Simulation summary

MoSTe (R3m) by GW (G0W0@PBE) -> theoretical minimum direct band gap 1.601 eV
GeN4Sn2 (I-42d), at p = 8 GPa by HSE06@PBE -> theoretical minimum direct band gap 2.033 eV
cesium hexafluoroarsenate (CsAsF6) (R-3) by r²SCAN -> theoretical minimum direct band gap 6.799 eV
Cd2MgS2Se (P3m1), -2.4% isotropic strain within the (11-20) plane by LDA -> theoretical minimum direct band gap 0.876 eV
P2PbSi (P3m1), +1.6% equibiaxial strain in (0001), other strain components zero by PBE+D3 -> theoretical minimum direct band gap 0.590 eV
ScGa3O6 (Cm), +2% biaxial strain in the (001) plane by mBJ -> theoretical minimum direct band gap 4.636 eV
PbSe2Sn (R-3m), +3.6% [11-20] uniaxial strain, lateral dimensions fixed by r²SCAN (remark: doubtful: the gap is so narrow that the bands may be crossed or inverted) -> theoretical minimum direct band gap 0.187 eV
B1 cesium iodide, +3% equibiaxial strain in (001), other strain components zero by HSE06 -> theoretical minimum direct band gap 4.859 eV [experiment: unstrained CsI (Pm-3m): band gap 6.2 eV]